Simulation summary

CaZnPI [R3m], neutral Ca-on-Zn antisite, 28-atom cell by HSE06@PBE -> computed widest band gap in the vicinity of the Fermi level 2.387 eV, computed E_LUMO − E_HOMO 2.387 eV
SnBiSbTe4 [R3m] by HSE -> computed widest band gap in the vicinity of the Fermi level 0.499 eV, computed E_LUMO − E_HOMO 0.499 eV
AlGa7N2P6 [R3m] by HSE06+D3(BJ)-ATM -> computed widest band gap in the vicinity of the Fermi level 0.254 eV, computed E_LUMO − E_HOMO 0.254 eV
stishovite (silicon dioxide) [P42/mnm] by HSEsol -> computed widest band gap in the vicinity of the Fermi level 7.455 eV, computed E_LUMO − E_HOMO 7.455 eV; vs experimental value: optical gap = 8.75 eV (single crystal, 290 K, optical absorption threshold)
SnSi3C4 [R3m], neutral O interstitial, 32-atom cell by HSE06@PBE -> computed widest band gap in the vicinity of the Fermi level 1.038 eV, computed E_LUMO − E_HOMO 1.038 eV
C6Cs2IrLiN6 [Fm-3m] by HSE06@PBE -> computed widest band gap in the vicinity of the Fermi level 6.626 eV, computed E_LUMO − E_HOMO 6.626 eV
ordered Sc0.5In0.5N [R-3m], Ge_N defect, substitution level 1/14 by SCAN -> computed widest band gap in the vicinity of the Fermi level 1.172 eV, computed E_LUMO − E_HOMO 0.000 eV
Ga3InSSe3 [P3m1] by HSE06@PBE -> computed widest band gap in the vicinity of the Fermi level 1.388 eV, computed E_LUMO − E_HOMO 1.388 eV